Simulation summary

| Compound | Space group | Case | Theory | Result | experiment |
|---|---|---|---|---|---|
| HgMoO4 | C2/c | -1.2% biaxial strain in the (100) plane | DD-RSH-CAM | computed smallest direct gap 4.715 eV | - |
| In2S3 | R-3c | -0.5% biaxial strain in the (10-10) plane | LDA (VWN) | computed smallest direct gap 0.493 eV | unstrained In2S3 (β, tetragonal, spinel type, I41/amd): smallest direct gap 2.03 eV |
| BaSr2ZnSi2O8 | P-3m1 | -2.25% biaxial strain in the (11-20) plane | DFT-HSE06 | computed smallest direct gap 6.692 eV | - |
| SnGeSeTe | #160 | (0001) in-plane biaxial strain of +1.5% | HISS | computed smallest direct gap 0.838 eV | - |
| BeZn$_{3}$S$_{4}$ | #215 | - | DFT-HSE06 | computed smallest direct gap 4.036 eV; hole mass (harmonic mean over directions) 0.459 m_e | - |
| GeSiO4 | I-4 | on the lattice of SnSiO4 | DFT-HSE06 | computed smallest direct gap 6.173 eV | - |
| CsCl2 | I4/mmm | -0.5% uniaxial strain along [100] | DFT-HSE06 | computed smallest direct gap 3.369 eV | - |
| Ca$_{2}$AuP | #160 | - | GW (G0W0 from r²SCAN) | computed smallest direct gap 1.272 eV | - |
| Mg$_{2}$CdZnO$_{4}$ | #111 | - | DSH | computed smallest direct gap 4.394 eV | - |
| CsKPbF6 | P3m1 | -3% biaxial strain in the (0001) plane, other dimensions held | DFT-HSE06 | computed smallest direct gap 5.651 eV | - |
| Cu$_{2}$SiS$_{2}$Se | #44 | - | MN12-SX | computed smallest direct gap 1.460 eV | - |
| CsRbH2Cl4 | I422 | - | r²SCAN0+SOC | computed smallest direct gap 7.694 eV | - |
| HfSnS$_{2}$Se$_{2}$ | #12 | - | DFT-HSE06 | computed smallest direct gap 1.261 eV | - |
| AlSiS | #166 | ε$_{biax}$ = +1.5% in the (0001) plane, all other strains zero | DD-PBE0 | computed smallest direct gap 2.202 eV | - |
| In$_{5}$P$_{4}$Sb | #160 | - | HISS | computed smallest direct gap 0.227 eV | - |
| Ag$_{2}$InAlS$_{2}$Se$_{2}$ | #1 | - | DFT-HSE06 | computed smallest direct gap 1.909 eV | - |
| Ga$_{2}$ZnSnN$_{4}$ | #6 | - | WC | computed smallest direct gap 0.245 eV | - |
| YGa4AlN6 | P3m1 | - | DD-PBE0 | computed smallest direct gap 3.187 eV | - |
| Y$_{2}$HfO$_{5}$ | #63 | - | DFT-HSE06 | computed smallest direct gap 5.957 eV | - |
| Rb$_{2}$SeBr$_{4}$ | #139 | (110) in-plane biaxial strain of +2% | DD-RSH-CAM | computed smallest direct gap 4.482 eV | - |
| InGaB$_{2}$As$_{4}$ | #38 | - | DFT-HSE06 | computed smallest direct gap 0.747 eV; hole mass (harmonic mean over directions) 0.171 m_e | - |
| Na$_{3}$Au$_{3}$H$_{4}$F$_{2}$ | #8 | - | HISS | computed smallest direct gap 3.354 eV | - |
| CaLa2TiO6 | C2/m | - | DFT-HSE06 | computed smallest direct gap 4.974 eV | - |
| In2GaN3 | P-3m1 | - | DFT-HSE06 | computed smallest direct gap 1.673 eV | - |
| PtSBr2 | P21/m | - | DFT-HSE06 | computed smallest direct gap 2.208 eV | - |
| sodium lutetium sulfide (NaLuS$_{2}$) | #166 | (0001) in-plane biaxial strain of -1.5% | DFT-HSE06 | computed smallest direct gap 4.180 eV | - |
| Ag$_{2}$HgSnS$_{3}$Se | #8 | - | r²SCAN0 | computed smallest direct gap 1.738 eV | - |
| Ga$_{3}$NP$_{2}$ | #44 | (001) in-plane biaxial strain of -0.8% | B1WC | computed smallest direct gap 1.212 eV | - |
| AlSiP | P3m1 | -1.5% uniaxial strain along [0001] | GW (G0W0 from r²SCAN) | computed smallest direct gap 2.758 eV | - |
| w-boron nitride | #186 | - | GW (G0W0 from PBEsol) | computed smallest direct gap 10.26 eV | BN (hexagonal (h-BN), P63/mmc): smallest direct gap 6.4 eV (film, 300 K, photocurrent spectroscopy) |
| Sr2AlNbO6 | Fm-3m | - | OFR2 | computed smallest direct gap 3.094 eV | - |
| CaMg$_{5}$Sb$_{4}$ | #164 | lattice fixed to that of CaMg$_{5}$As$_{4}$ | HSEsol | computed smallest direct gap 2.107 eV | - |